DFT results

Cs3SO4F (space group P-43m), neutral O interstitial, 36-atom cell, from the pure elements
functional: PBEsol
formation enthalpy: 3.22 eV

La$_{2}$Cu$_{2}$Ga (space group Immm, orthorhombic), (100) surface, 6.4 Å thick film
functional: PBEsol
electron work function: 3.18 eV

Rh (rhodium), (0001) slab, thickness of about 13 Å, with substitution of the outermost Rh by Ni
functional: PBEsol
nearest-neighbor distance averaged over all atoms: 2.576 Å
thickness between the outermost atoms: 10.57 Å
nearest-neighbor distance between a substituted site and the rest of the film: 2.525 Å

CaMnIrGe2 (space group I-4m2), Ni substituting for Ir, 11.1% Ni
functional: LDA
electronic DOS in a window of about ±0.4 eV centered on the Fermi energy: 0.592 states/eV per atom
near-E$_{F}$ spin polarization: -31.65 %
net spin magnetization integrated over the cell: 21.46 μB
maximum site-projected spin moment: 2.446 μB

KCaBr$_{3}$ (potassium calcium bromide) (space group R-3, rhombohedral), (0001) surface, 14.3 Å thick film
functional: TM
E$_{vac}$ − E$_{CBM}$: 2.97 eV

Ga3AlAsSb3 (space group P1), neutral Al vacancy, 32-atom cell, from the pure elements
functional: BEEF-vdW
remark: doubtful: it includes the strain energy of another functional's geometry
formation enthalpy: 1.55 eV

IrCo$_{3}$Si$_{2}$ (space group Pmc2$_{1}$, orthorhombic), neutral Si monovacancy (V$_{\mathrm{Si}}$) (10-fold site), cell size N$_{atoms}$ = 24
functional: r²SCAN
average displacement of first-nearest-neighbor atoms away from the defect site: -0.070 Å
maximum change in position of a host atom: 0.238 Å

CaMg$_{6}$Y$_{2}$ (space group P6/mmm, hexagonal), (11-20) surface, 13.5 Å thick film
functional: r²SCAN
surface energy per unit area: 0.93 J/m²

CoAl2 (space group P4/mmm), neutral N interstitial, 24-atom cell
functional: HSE12
electronic DOS in a window of about ±0.4 eV centered on the Fermi energy: 0.195 states/eV per atom

NbO (niobium monoxide) (space group Pm-3m, cubic), Cu substitutional on Nb (Cu$_{\mathrm{Nb}}$), on 1 of 12 sublattice sites
functional: PBEsol+DMFT
largest paramagnetic-state d-shell local moment at long times: 0.144 μB
max. instantaneous d moment: 1.583 μB

Ti$_{4}$TaRu (space group C2/m, monoclinic)
functional: PBEsol
bulk modulus K: 161 GPa

ordered LiYI$_{2.5}$Br$_{1.5}$ (space group Cm, monoclinic)
functional: HSE06+D3
mixing energy relative to LiYI$_{4}$ and LiYBr$_{4}$ in the P2/m structure: 4.641 meV per atom

ordered Pd$_{4}$Te$_{0.5}$Se$_{0.5}$ (space group C2, monoclinic)
functional: r²SCAN
remark: doubtful: the cell and its end members may not have kept one structure
mixing energy relative to Pd$_{4}$Te and Pd$_{4}$Se in the Fdd2 structure: -1.494 meV per atom

TiTa$_{2}$AlC$_{2}$ (space group P6$_{3}$/mmc, hexagonal), Sn substitutional on Al (Sn$_{\mathrm{Al}}$), on 1 of 8 sublattice sites
functional: PBEsol
substitution energy: 0.46 eV

AgAlO2 (space group Pna21), Ca substituting for Ag, 1 in 8
functional: r2SCAN+rVV10
remark: doubtful: it includes the strain energy of another functional's geometry
substitution energy: -4.70 eV

CuSiAsS (space group R3m)
functional: PBEsol
c$_{44}$: 36.07 GPa
Poisson's ratio ν$_{H}$ in the Hill approximation: 0.290
v$_{L}$ (polycrystal): 5.696 km s⁻¹
isotropic aggregate V$_{S}$: 3.099 km s⁻¹
elastic-constant Debye temperature T$_{D}$: 387.8 K

WPt$_{4}$Cu$_{3}$ (space group I4/mmm, tetragonal)
functional: r²SCAN
unit cell dimension a: 3.912 Å
unit-cell edge length c: 14.65 Å
theoretical density: 17.10 g/cc
nearest-neighbor distance averaged over all atoms: 2.663 Å
shortest interatomic contact: 2.663 Å

t-lanthanum vanadate
functional: r2SCAN+rVV10
calculated maximum bandgap in the neighbourhood of the Fermi energy: 3.431 eV
calculated HOMO-LUMO gap: 3.431 eV
measured: LaVO4 (monoclinic monazite, P21/c): band gap = 3.5 eV (powder)

Ni$_{2}$ZnPb$_{4}$ (space group C2/m, monoclinic)
functional: LDA
electronic DOS in a window of about ±0.4 eV centered on the Fermi energy: 0.502 states/eV per atom

Sc$_{2}$IrO$_{6}$ (space group P4$_{2}$/mnm, tetragonal), (001) surface, 4.7 Å thick film
functional: PBEsol
calculated bandgap energy: 0.00 eV

Ca4Bi2Sb (space group I-42d), In substituting for Bi, 1 in 8
functional: rMS-RPBEl
remark: doubtful: it includes the strain energy of another functional's geometry
substitution energy: 0.58 eV

TiCuSn$_{4}$ (space group P4/mcc, tetragonal)
functional: MACE-MPA-0 (machine-learned potential)
E$_{form}$: -0.08 eV atom⁻¹

Ba$_{4}$Au$_{3}$ (space group C2/m, monoclinic)
functional: PET-OMat-S (machine-learned potential)
Voigt–Reuss–Hill shear modulus: 6.82 GPa
modulus of elasticity (Hill average): 18.25 GPa
Poisson's ratio ν$_{H}$ in the Hill approximation: 0.339
v$_{L}$ (polycrystal): 2.123 km s⁻¹
isotropic aggregate V$_{S}$: 1.049 km s⁻¹
elastic-constant Debye temperature T$_{D}$: 99.56 K

TiAl2 (space group I41/amd), Co substituting for Al (next to 8 Al and 4 Ti), 1 in 16
functional: HSE06
substitution energy: 1.00 eV

Ti$_{3}$TaAl$_{8}$ (space group Amm2, orthorhombic), neutral Ti monovacancy (V$_{\mathrm{Ti}}$) (site 2 of 3), 36-atom supercell, referenced to the pure elements
functional: r²SCAN
formation enthalpy: 2.32 eV

Ta$_{2}$VO$_{6}$ (space group C2/m, monoclinic), (010) surface, 5.6 Å thick film
functional: TM
maximum site-projected spin moment: 2.601 μB

ordered Mg$_{0.75}$Zn$_{0.25}$O (space group C2/c, monoclinic), neutral Zn on the Mg site (Zn$_{\mathrm{Mg}}$) (site 2 of 2), cell size N$_{atoms}$ = 32
functional: optPBE-vdW
calculated maximum bandgap in the neighbourhood of the Fermi energy: 3.111 eV
calculated HOMO-LUMO gap: 3.111 eV

ordered HfS$_{0.25}$Se$_{1.5}$Te$_{0.25}$ (space group P3m1, trigonal), neutral Se monovacancy (V$_{\mathrm{Se}}$) (site 5 of 6), 36-atom supercell, referenced to the pure elements
functional: optB88-vdW
remark: doubtful: it includes the strain energy of another functional's geometry
formation enthalpy: 3.82 eV

HfTiP (space group P31m), neutral Ti vacancy, 27-atom cell, from the pure elements
functional: rev-vdW-DF2
remark: doubtful: it includes the strain energy of another functional's geometry
formation enthalpy: 1.59 eV

Rh8CoNi (space group P2/m)
functional: HSE06
magnetic moment: 0.50 μ_B/atom

BeZn2SSe2 (space group Imm2), (100) surface, 3.8 Å film
functional: HSE06
surface energy per unit area: 0.28 J/m²

CdI$_{2}$ (cadmium iodide), Te substitutional on I (Te$_{\mathrm{I}}$) in a sheet, on 1 of 24 sublattice sites
functional: r²SCAN
net spin magnetization integrated over the cell: 1 μB
maximum site-projected spin moment: 0.393 μB